Simulation summary

crystal	space group	case	method	remark	ω_max(Γ) [cm-1]	lab value
wolframite-type magnesium wolframate	-	-	PET-OMAD-S (machine-learned potential)	without LO-TO splitting	896	highest zone-centre phonon 916.8 cm⁻¹ (wolframite, 298 K, highest Raman-active mode, Ag; infrared modes not listed, Raman spectroscopy)
NiPt	R3̄m	+0.5% biaxial strain in the (11-20) plane	r2SCAN	without LO-TO splitting	226	-
CdAg₂Se₄	I4₁/a	-	r2SCAN	without LO-TO splitting	241	-
Ga₂Si₂O₇	Fd3̄m	-	MACE-MPA-0 (machine-learned potential)	without LO-TO splitting	900	-
Ti₈Mo	I4/mmm	-	PBEsol	without LO-TO splitting	242	-
MoAs₂ (molybdenum diarsenide)	P6₃/mmc	-	MACE-MPA-0 (machine-learned potential)	doubtful: it relaxed to a cell whose proportions differ from the given one's by over 8%; without LO-TO splitting	264	-
Ga₂GeS	I4̄2d	-	PBEsol	without LO-TO splitting	291	-
AlCuBaSi₂	I4̄m2	+1.6% uniaxial strain along [001]	HSE06	without LO-TO splitting	350	-
Mg₄BeS₃Te₂	R3m	-	PBEsol	without LO-TO splitting	507	-
BeO	P42/mnm	+2% uniaxial strain along [110], other dimensions held	PBEsol	without LO-TO splitting	957	unstrained BeO (bromellite, P63mc): highest zone-centre phonon 1097 cm⁻¹ (Raman)
ZnSr₂Ba₂	P4/mmm	-	PET-OMat-S (machine-learned potential)	without LO-TO splitting	139	-
Cu₂V₂C	R3̄m	-	PET-OMat-S (machine-learned potential)	without LO-TO splitting	737	-
Sn₅Ge₄Si₃	P3m1	-	r2SCAN	without LO-TO splitting	368	-
D022 Ga₃Nb	-	-	PET-OMat-S (machine-learned potential)	without LO-TO splitting	235	-
rock salt zirconium(IV) carbide	-	-	LDA	without LO-TO splitting	456	zone-centre TO phonon 13 THz (zone-centre optical mode, TO and LO not distinguished)
MoV₂Si	P4₂/mmc	-	PBEsol	without LO-TO splitting	382	-
SnPtBaGe₂	I4mm	-	PBEsol	without LO-TO splitting	198	-
NaLaOTe	P4/nmm	-	BEEF-vdW	without LO-TO splitting	409	-
Cu₄V₃	P6/mmm	-	PET-MAD-S 1.6 (machine-learned potential)	without LO-TO splitting	341	-
CsRbGeBr4	I4mm	+2% biaxial strain in the (110) plane, other dimensions held	r2SCAN+D3(BJ)-ATM	without LO-TO splitting	129	-
ordered Sn₀.₁₂₅Ge₀.₁₂₅Si₀.₇₅	P4̄2m	-2.4% biaxial strain in the (001) plane	r2SCAN	without LO-TO splitting	489	-
RhLa₂Te	R3̄m	-	r2SCAN	without LO-TO splitting	145	-
MgSnO₃ (magnesium metastannate)	Pnma	-	PBEsol	without LO-TO splitting	691	-
Ir₂WTi₃	P4/mmm	-	PBEsol	without LO-TO splitting	302	-
Ru₂YGeSi	I4mm	-	PBEsol	without LO-TO splitting	402	-
NbCu2	Immm	-	SOGGA	without LO-TO splitting	238	-
chalcopyrite silver selenogallate	-	-	LDA	without LO-TO splitting	244	highest zone-centre phonon 254.8 cm⁻¹ (Raman scattering)
Fe2BiSbO8	Immm	-	PBEsol	without LO-TO splitting	684	-
SrRaBr₄	R3̄m	+3% biaxial strain in the (0001) plane, other dimensions held	r2SCAN	without LO-TO splitting	109	-
CaHgBr2	R-3m	-	PET-MAD-S 1.6 (machine-learned potential)	without LO-TO splitting	240	-
MgCuP	P63mc	-	PET-OMAD-S (machine-learned potential)	doubtful: it relaxed to a cell whose proportions differ from the given one's by over 8%; without LO-TO splitting	337	-
ZnNiY₂Si₂	Pmm2	at 10 GPa	r2SCAN	doubtful: the cell's symmetry or starting geometry may have kept it from a lower structure; without LO-TO splitting	396	-